Simulation summary

With PBEsol, we obtain for Sc2LuLa3O9 (No. 156) ((0001)-plane biaxial strain: -2%) a cell volume per atom of 13.5 A^3/atom.

With LDA, we obtain for PtLi2Cl6 (No. 225) a CBM effective mass of 0.46 m0.

With GLLB-SC, we obtain for β-acetonitrile (C2H3N) (Cmc21) (at 2 GPa) a hole conductivity effective mass (directional harmonic mean) of 1.942 m0.

Calculations on Ga2InP2Sb (No. 44) ((010)-plane biaxial strain: +1%) with PBEsol yield an electronic density of states near the Fermi level (within about 0.2 eV) of 0.019 states/eV per atom, an E_strain of 1.879 meV/atom and an average in-plane stress (tensile positive) of 1.308 GPa.

Calculations on Mo3TiSe7Te (No. 156) with rev-vdW-DF2 yield a cell volume per atom of 21.4 A^3/atom.

Calculations on GaMnAu4 (No. 65) with MACE-MPA-0 (machine-learned potential) yield a cell volume per atom of 17.3 A^3/atom.

With PBEsol, we obtain for Cs3SeO4F (No. 140) a cell volume per atom of 21.8 A^3/atom.

With HSE06, we obtain for Al4N2PAs (No. 160) ((11-20)-plane biaxial strain: +3.6%) an electronic density of states near the Fermi level (within about 0.2 eV) of 0.049 states/eV per atom.

With PET-OMat-S (machine-learned potential), we obtain for CaSi2 (P42/mnm) a cell volume per atom of 31.6 A^3/atom. Measurements on CaSi2 (P-3m1) find a volume of 22.25 Å³/atom (diffraction).

Calculations on ordered PbS0.4Se0.2Te0.4 (No. 12) with PET-OMat-S (machine-learned potential) yield a Hill-averaged shear modulus GH of 22.08 GPa, an E_VRH of 56.73 GPa, a Hill-averaged Poisson ratio of 0.285, a speed of sound (longitudinal, polycrystalline) of 3.083 km/s, a transverse sound velocity vt of the polycrystalline aggregate of 1.691 km/s and a Debye characteristic temperature from elastic data of 179.0 K.

With optPBE-vdW, we obtain for PtSeO4 (Cmcm) a cell volume per atom of 12.4 A^3/atom.

Calculations on CrLaCl2F4 (No. 139) (alternating spin-up and spin-down (001) planes) with PBEsol yield a cell volume per atom of 22.4 A^3/atom.